First-principles data

Task: estimate the PET-OMat-S (machine-learned potential) result for orthorhombic La$_3$Rh$_2$ZnGa$_2$ in Ima2, #46.
Answer: mean atomic volume 23.6 Å³/atom

Task: estimate the OFR2 result for tetragonal Sr$_2$IrO$_4$ in I4/mmm, #139.
Answer: mean atomic volume 13.8 Å³/atom
As measured, Sr2IrO4 (I41/acd) has a volume of 13.89 Å³/atom (diffraction).